DFT results

According to revPBE, Br1 Hf2 P1 Si2 (P4mm) (using the Hf2Si2PCl cell parameters) (remark: doubtful) has an electronic density of states near the Fermi level (within about 0.2 eV) of 0.172 states/eV per atom. According to GGA-PBE, PdNiSi (palladium nickel silicide) (P-62m) (uniaxially strained by +4.5% along [0001]) has an electronic density of states near the Fermi level (within about 0.2 eV) of 0.270 states/eV per atom. At the GGA-PBE level, TiNbSi4 (titanium niobium silicide) (I4/mmm) shows an electronic density of states near the Fermi level (within about 0.2 eV) of 0.668 states/eV per atom. At the GGA-PBE level, LiCdPO4 (I-4) (+1.6% biaxial strain in the (110) plane) shows a lowest q = 0 optical phonon frequency ν_opt (minus sign if imaginary) of 130.7 cm^-1, an average high-frequency dielectric constant of 2.766 and a n_∞ (orientational average) of 1.663. According to CHGNet 0.3.0 (machine-learned potential), cubic ZrOS has a mean atomic volume of 16 Å3/atom. When ZrOS (P213) is measured, the volume is 15.40 Å³/atom (diffraction). At the PET-MAD-S 1.6 (machine-learned potential) level, NbWMoSi6 (niobium tungsten molybdenum silicide) (Fmm2) shows a bulk modulus of 180 GPa. According to LDA, Cr3P (chromium phosphide) (I-4) (+1.5% equibiaxial strain in (001)) (remark: doubtful: the average over energy may be far from the value at the Fermi level itself, and can even change the other way) has an electronic density of states near the Fermi level (within about 0.4 eV) of 1.029 states/eV per atom. At the GGA-PBEsol level, InGaAl2O6 (indium gallium aluminum oxide) (R3) (P = 2.5 GPa) shows a lowest q = 0 optical phonon frequency ν_opt (minus sign if imaginary) of 160.3 cm^-1, an average high-frequency dielectric constant of 3.926, a n_∞ (orientational average) of 1.981 and an extraordinary minus ordinary refractive index of -0.008. According to LDA, CrW2CN2 (Amm2) has an electronic density of states near the Fermi level (within about 0.2 eV) of 0.433 states/eV per atom. At the PET-OMAD-S (machine-learned potential) level, CsCl-type ScAl (+1.5% equibiaxial strain in (111)) shows a mean atomic volume of 19 Å3/atom. At the GGA-PBEsol level, bcc Ti shows an electronic density of states at the Fermi level N(E_F) of 2.043 states/eV per atom and a mean magnitude of the group velocity on the Fermi surface of 3.153 10⁵ m/s. According to PBE0@PBE, Cd1 Ge2 N4 Sn1 (Cm) has a theoretical E_g^dir of 2.153 eV.